Simulation summary

According to GFN1-xTB (tight binding), CuAu-ordered GaAs0.5P0.5 (#115) has a volume of 23.2 Å³ per atom.
At the DFT-PBEsol level, ordered Hf0.125Zr0.125Ti0.75Si (#65) shows a volume of 14.9 Å³ per atom.
At the DFT-PBEsol level, In4Ga2As3Sb3 (#5) shows a volume of 29.2 Å³ per atom.
According to DFT-PBEsol, ordered KMg0.5Zn0.5F3 (#225) has a volume of 12.9 Å³ per atom.
At the GFN1-xTB (tight binding) level, Co3PdSi4 (#146) shows a volume of 12.3 Å³ per atom.
At the PET-OMAD-S (machine-learned potential) level, Cd3Hg3S3Te2Se (P31m) shows a volume of 28.6 Å³ per atom.
According to DFT-PBE, PbCdSSe (P3m1) has a volume of 25.6 Å³ per atom.
At the CHGNet 0.3.0 (machine-learned potential) level, CoPd (R-3m) shows a volume of 13.5 Å³ per atom.
At the DFT-PBE level, hexagonal Na3Sb (P63/mmc) shows a volume of 29.7 Å³ per atom. When it is measured, the volume is 29.48 Å³/atom (diffraction).
According to DFT-PBE, ordered MgSi0.5Ge0.5N2 (#7) has a volume of 11.5 Å³ per atom.
At the DFT-PBE level, cubic SrSnO3 shows a volume of 13.9 Å³ per atom. Experiment gives SrSnO3 (Pnma) a volume of 13.13 Å³/atom (diffraction).
According to PET-OMat-S (machine-learned potential), RuNiGe2 (#4) has a volume of 13.8 Å³ per atom.
At the MACE-MPA-0 (machine-learned potential) level, NbWHf2O8 (#6) shows a volume of 12.7 Å³ per atom.
According to SevenNet-l3i5+D3(BJ) (machine-learned potential), Sn3ZnO4 (#25) has a volume of 17.4 Å³ per atom.
At the revPBE level, Ga2AlAsSb2 (#44) shows a volume of 28.9 Å³ per atom.
According to PET-MAD-S 1.6 (machine-learned potential), Hf2TiN3 (#139) has a volume of 11.1 Å³ per atom.